Calculated properties

compound	symmetry	case	functional	remark	result	measured
triclinic ordered ZnS0.6Te0.3Se0.1	P1	-	Stillinger-Weber (force field)	-	bulk modulus 85 GPa	-
rhombohedral ThB2C	R-3m	-	DFT-r2SCAN	-	density of states within about 0.4 eV of the Fermi level 0.221 states/eV per atom	-
(010) monoclinic CoPdSi2 surface	P21/m	8.2 Å thin film	DFT-PBE	-	computed band gap 0.0 eV	-
molybdomenite (lead selenite)	-	sheet, number of layers: 2	DFT (LDA)	-	electron affinity 3.1 eV	-
(11-20) trigonal NbVN2 surface	P3m1	4.7 Å thin film	DFT-PBE	-	work function 3.6 eV	-
(010) orthorhombic Cs3OCl surface	Pnma	6.7 Å thin film	DFT-PBE	-	surface energy 0.1 J/m²	-
tetragonal Fe6AlAsN2	I-42m	-	DFT-PBE	-	density of states within about 0.2 eV of the Fermi level 0.615 states/eV per atom; spin polarisation near the Fermi level 14.65 %; largest spin moment on one atom 1.604 μB	-
(001) NaCl-type lithium bromide surface	-	10.8 Å thin film	DFT-PBEsol	-	ionization potential 6.6 eV	-
(11-20) hexagonal MnCo surface	P-6m2	7.3 Å thin film	PET-OMat-S (machine-learned potential)	-	surface energy 2.8 J/m²	-
trigonal NbSn3S6Se2	P-3m1	iodine substituting for selenium, 1 of 6 replaced	optB88-vdW	-	density of states within about 0.4 eV of the Fermi level 0.297 states/eV per atom	-
cubic CsRbLiInCl6	F-43m	-	DFT-PBEsol	-	static permittivity 13	-
ScBS3	R-3c	-	DFT-PBE	-	elastic Debye temperature 439.5 K	-
(110) tetragonal YScInN3 surface	I4mm	4.7 Å thin film	DFT-PBE	-	ionization potential 3.6 eV	-
Al2BN3	-	sheet	HSE06@PBE	-	electron affinity 1.8 eV	-
ZrAs2	Pnma	-	DFT-PBEsol	-	density of states within about 0.4 eV of the Fermi level 0.191 states/eV per atom	-
monoclinic ordered Mg0.5Zn0.5Cl2	P2/m	-	PBE+D3(BJ)	-	lowest optical phonon at the zone centre (negative if imaginary) 81.54 cm⁻¹; mean electronic relative permittivity 3.226	-
ZnP2	P41212	(001) surface, 4.6 Å film	HSE06@PBE	-	computed band gap 2.3 eV	ZnP2 (P43212): band gap 2.22 eV (roughly, an indirect gap, at 4.2 K, by optical absorption, on a single crystal)
orthorhombic PdNiGe	Amm2	-	DFT-PBE	-	lowest optical phonon at the zone centre (negative if imaginary) 74.52 cm⁻¹	-
alpha-Ta2C	P-3m1	(10-10) surface, 10.7 Å film	DFT-PBEsol	-	mean distance to the nearest neighbour 2.145 Å; distance between the film's outermost nuclei 9.379 Å; shortest distance between two atoms 2.091 Å	-
monoclinic La2SeO6	C2/c	-	AM05	doubtful	hole mass (harmonic mean over directions) 3.056 m_e	-
monoclinic Si2GeO6	C2	-	SevenNet-0+D3(BJ) (machine-learned potential)	-	energy of mixing from SiO2 and GeO2 in the P3221 structure 12.87 meV/atom	-
(11-20) rhombohedral WSiC2 surface	R3m	9.3 Å thin film	WC	-	computed band gap 0.0 eV	-
monoclinic HfSi2N4	Pm	-	GFN1-xTB (tight binding)	doubtful	hole mass (harmonic mean over directions) 3.313 m_e	-
(010) orthorhombic Ga2AlPAs2 surface	Imm2	11.9 Å thin film	HSE06@PBE	-	computed smallest direct gap 2.143 eV	-
cubic barium	Im-3m	-	DFT-PBEsol	doubtful	lattice constant a 4.881 Å; mean distance to the nearest neighbour 4.227 Å	a = 5.02 Å (bcc)
trigonal ordered In0.25Ga0.75Te	P3m1	tin substituting for indium, 1 of 4 replaced	rev-vdW-DF2	doubtful: it includes the strain energy of another functional's geometry	substitution energy 0.7 eV	-
Co2NiSi6	Immm	(100) surface, 5.7 Å film	SevenNet-l3i5 (machine-learned potential)	-	surface energy 1.5 J/m²	-
(010) orthorhombic TiTaCoAl3 surface	Amm2	7.5 Å thin film	DFT (LDA)	-	work function 3.9 eV	-
tetragonal CsPbBrCl2	P4/mmm	-	DFT-PBEsol	-	mean electron mass 0.20 electron masses	-
hexagonal MoVS4	P-6m2	neutral vanadium vacancy, 24-site supercell, all Δμ = 0 relative to the elemental phases	r2SCAN+D3(BJ)	doubtful: it includes the strain energy of another functional's geometry	defect formation energy 6.0 eV	-
monoclinic CaFe2Si4O12	C2	fluorine substituting for oxygen (site 5 of 6), 1 of 24 replaced	DFT-r2SCAN	not the ground state	net spin moment of the cell 19 μB; largest spin moment on one atom 3.876 μB	-
gallium oxide	-	(100) film, about 12 Å thick, with indium in place of the outermost gallium	DFT-PBE	-	ionization potential 6.6 eV	-